Calculated properties

LDA gives YLu3Ni4Sb4 (P-43m) (P = 12 GPa) (remark: doubtful: the gap is so narrow that the bands may be inverted) a hole effective mass (harmonic mean over directions) of 0.285 m₀.
HSE06@PBE predicts that ordered In0.5Al1.5O3 (R3) ((0001) biaxial strain, ε = +1.2%) has a computed E_g^dir of 5.335 eV.
PET-OMAD-S (machine-learned potential) predicts that In3Ga2AlN6 (Cm) has a bulk modulus B of 155 GPa.
PET-OMat-S (machine-learned potential) gives YScMn2O6 (P-3m1) a lowest Γ-point phonon frequency excluding acoustic modes (imaginary reported as negative) of -38.78 cm-1.
PBEsol gives ordered Ga1.5Al0.5NP (P3m1) ((11-20) biaxial strain, ε = +2%) a cell length a of 3.542 Å, a unit cell dimension c of 11.89 Å, a volumetric mass density of 4.271 g/cc, an average nearest-neighbor distance of 2.059 Å, a minimum first-shell coordination distance d_min of P of 2.268 Å and a maximum distance from P to its first-shell neighbors of 2.390 Å.
r²SCAN gives Al2SiO5 (Cmcm) a volume of 9.2 Å³/atom. In the lab, Al2SiO5 (P-1) shows a volume of 9.13 Å³/atom (diffraction).
PBE predicts that Sc3CoBC3 (Cm) has a cell length a of 13.00 Å, a lattice constant b of 3.403 Å, a unit cell dimension c of 4.435 Å, a volumetric mass density of 4.320 g/cc, an average nearest-neighbor distance of 1.882 Å and a lattice angle β of the conventional cell of 109.4 °.
MS2 predicts that GaSb has a bulk modulus B of 55 GPa. In experiments on GaSb (F-43m), the bulk modulus is 57 GPa.
PBEsol predicts that rock-salt ZrN (Fm-3m) has an isotropic aggregate V_S of 4.644 km s⁻¹ and a Debye temperature derived from elastic moduli of 674.4 K. Experiment gives it a Debye temperature of 515 K (B1, calorimetric, computed per mole of metal atoms, not per mole of all atoms, low-temperature specific heat).
LDA gives Sn3SeO6 (P-1) ((001) biaxial strain, ε = -1.6%) an effective mass of electrons of 0.69 m₀.
PBEsol predicts that YSc2N3 (P-3m1) ((0001) biaxial strain, ε = +0.5%) has a DOS within ~0.4 eV of E_F of 0.041 states/eV per atom, a strain energy of 0.760 meV/atom and an average in-plane normal stress (+ tensile, − compressive) of 2.157 GPa.
LDA gives NiFe2 (Fm-3m) a lowest Γ-point phonon frequency excluding acoustic modes (imaginary reported as negative) of 202.6 cm-1.
BLYP predicts that Nb4Pt3P8 (P-4m2) has a DOS within ~0.4 eV of E_F of 0.465 states/eV per atom.
PBEsol gives rhombohedral Bi (R-3m) (under uniaxial strain of +1.5% in the [1-100] direction) a strain energy of 1.157 meV/atom and a σ_uniaxial (tensile > 0) of 0.760 GPa.
PBE predicts that ordered Ba0.5Sr0.5TiO3 (Fm-3m) has an E_f of -3.12 eV per atom.
PBEsol predicts that ordered SrMnSi0.5Ge0.5 (Pmm2) has a volume of 23.9 Å³/atom.